{"formula": "AlIn₅P₄As₂", "sg": "Cm, monoclinic", "xc": "r²SCAN", "formation energy [eV/atom]": -0.4}
{"formula": "Ca2MgPdCd", "sg": "Imm2", "xc": "PET-OMat-S (machine-learned potential)", "remark": "without LO-TO splitting", "highest zone-center phonon [cm-1]": 243}
{"formula": "Ruddlesden–Popper Nb₂SrLi₂O₇", "sg": "I4/mmm, tetragonal", "case": "(001) biaxial strain, ε = -1%", "xc": "GGA-PBE", "volume [Å³/atom]": 12, "observed": "unstrained Nb2SrLi2O7 (I4/mmm): volume 11.76 Å³/atom (diffraction)"}
{"formula": "MoP", "sg": "P6₃/mmc, hexagonal", "xc": "SevenNet-l3i5 (machine-learned potential)", "lowest optical phonon at the zone centre (negative if imaginary) [cm⁻¹]": 109.5}
{"formula": "L12 MgAg3", "sg": "Pm-3m", "xc": "PET-OMat-S (machine-learned potential)", "shear modulus (Hill average) [GPa]": 25.99, "Young's modulus (Hill average) [GPa]": 69.88, "elastic constant C11 [GPa]": 94.33, "elastic constant C12 [GPa]": 64.98, "elastic constant C44 [GPa]": 38.10}
{"formula": "VZnLa₂O₆", "sg": "P4/mmm, tetragonal", "xc": "MACE-MPA-0 (machine-learned potential)", "volume [Å³/atom]": 12}
{"formula": "2H-SiC", "case": "wurtzite starting geometry", "xc": "GGA-PBEsol", "formation energy [eV/atom]": -0.3, "observed": "SiC (3C, F-43m): formation enthalpy -66.9 kJ/mol (300 K)"}
{"formula": "Na2CuP", "sg": "Cmcm", "case": "-1.2% uniaxial strain along [100]", "xc": "GGA-PBEsol", "lattice constant a [Å]": 8.528, "lattice constant b [Å]": 6.889, "lattice constant c [Å]": 5.188, "density [g/cm³]": 3.062, "mean distance to the nearest neighbour [Å]": 2.559, "shortest distance from Na to its first shell of neighbours [Å]": 2.899, "observed": "Na2CuP (Cmcm): a = 8.67, b = 6.98, c = 5.3 Å (on the paper's own axes)"}
{"formula": "CuAu-ordered AlGaN₂", "xc": "GGA-PBE", "remark": "without LO-TO splitting", "highest zone-center phonon [cm-1]": 673}
{"formula": "SnPbAsF", "sg": "Amm2, orthorhombic", "xc": "SCAN", "remark": "doubtful: it includes the strain energy of another functional's geometry", "formation energy [eV/atom]": -0.6}
{"formula": "TiSi", "sg": "F4̄3m, cubic", "xc": "LDA", "volume [Å³/atom]": 23}
{"formula": "AlInYN₃", "sg": "Imm2, orthorhombic", "xc": "LDA", "remark": "doubtful: it includes the strain energy of another functional's geometry", "formation energy [eV/atom]": -1.3}
{"formula": "Nb₃TaC₄", "sg": "Cmmm, orthorhombic", "xc": "GGA-PBE", "formation energy [eV/atom]": -0.6}
{"formula": "NaCl-type SnSb", "case": "[001] axis strained uniaxially by +0.5%", "xc": "MACE-MPA-0 (machine-learned potential)", "lowest optical phonon at the zone centre (negative if imaginary) [cm⁻¹]": 41.89}
{"formula": "MoW₃S₄Se₄", "sg": "P3m1, trigonal", "case": "(0001) biaxial strain, ε = -1%", "xc": "GGA-PBEsol", "electron effective mass [m_e]": 0.50}
{"formula": "Zn₃MgO₄", "sg": "R3m, rhombohedral", "case": "(101̄0) biaxial strain, ε = -0.5%", "xc": "PET-OMAD-S (machine-learned potential)", "energy relative to the unstrained cell [meV/atom]": 0.348, "mean in-plane stress, positive in tension [GPa]": -0.929}
{"formula": "NiCoSi₄", "sg": "I4₁/amd, tetragonal", "case": "[110] axis strained uniaxially by -0.8%", "xc": "GGA-PBE", "density of states within about 0.4 eV of the Fermi level [states/eV per atom]": 0.199, "energy relative to the unstrained cell [meV/atom]": 0.583, "uniaxial stress, positive in tension [GPa]": -1.698}
{"formula": "ZnMgO₂", "sg": "R3m, rhombohedral", "case": "(0001) biaxial strain, ε = -1.5%", "xc": "HSE06@PBE", "computed smallest direct gap [eV]": 3.378, "observed": "ZnMgO2 (alloy, P63mc): band gap 4.5 eV (film)"}
{"formula": "AlRhAgPt", "sg": "Pmmm, orthorhombic", "xc": "PET-OMat-S (machine-learned potential)", "bulk modulus [GPa]": 174}
{"formula": "Ga₂MgLiGe₂", "sg": "P3m1, trigonal", "case": "+6.75% shear deformation between [0001] and [11̄00]", "xc": "MACE-MPA-0 (machine-learned potential)", "energy relative to the unstrained cell [meV/atom]": 4.376, "shear stress [GPa]": 1.097}
{"formula": "h-FeYO₃", "sg": "P6₃/mmc, hexagonal", "case": "(0001) biaxial strain, ε = +3%", "xc": "r²SCAN", "remark": "not the ground state", "largest spin moment on one atom [μB]": 4.102, "energy relative to the unstrained cell [meV/atom]": 12.63, "mean in-plane stress, positive in tension [GPa]": 5.135}
{"formula": "GeSi2C3", "sg": "Imm2", "xc": "GGA-PBE", "density of states within about 0.2 eV of the Fermi level [states/eV per atom]": 0.235}
{"formula": "Mg3Zn3S5Se", "sg": "P3m1", "case": "on the lattice of Cd3Zn3S5Se", "xc": "GGA-PBEsol", "computed band gap [eV]": 1.6}
{"formula": "V₂NbSi₆", "sg": "C222, orthorhombic", "xc": "GGA-PBE", "volume [Å³/atom]": 14}
{"formula": "Pb₂Mn₃V₃", "sg": "Pm, monoclinic", "case": "with the lattice vectors of V₃Mn₃Sn₂", "xc": "GGA-PBEsol", "mean distance to the nearest neighbour [Å]": 2.374, "mean distance from the Pb site to its 12 nearest neighbours [Å]": 2.784}
{"formula": "GdKSeTe", "sg": "R3m, rhombohedral", "case": "(0001) biaxial strain, ε = +0.75%", "xc": "GGA-PBE", "volume [Å³/atom]": 34}
{"formula": "RuCo3Si4", "sg": "R3", "case": "+4.5% biaxial strain in the (10-10) plane", "xc": "AM05", "density of states within about 0.2 eV of the Fermi level [states/eV per atom]": 0.736, "largest spin moment on one atom [μB]": 0.001}
{"formula": "YLaO₃", "sg": "P3m1, trigonal", "case": "at a pressure of 2.5 GPa", "xc": "PBE0@PBE", "computed smallest direct gap [eV]": 6.975}
{"formula": "tetragonal HfSrO₃", "sg": "I4/mcm, tetragonal", "case": "[100] axis strained uniaxially by +1.5%", "xc": "GGA-PBE", "volume [Å³/atom]": 14}
{"formula": "CsCl-type CdSc", "xc": "rev-vdW-DF2", "bulk modulus [GPa]": 71}
{"formula": "WNbO₄", "sg": "Cmmm, orthorhombic", "case": "(001) biaxial strain, ε = +1.6%", "xc": "GGA-PBE", "remark": "doubtful: the average over energy may be far from the value at the Fermi level itself, and can even change the other way", "density of states within about 0.2 eV of the Fermi level [states/eV per atom]": 0.508}
{"formula": "W2Mo2S7Se", "sg": "P3m1", "case": "at 0.5 GPa", "xc": "r²SCAN+D3(BJ)", "volume [Å³/atom]": 18}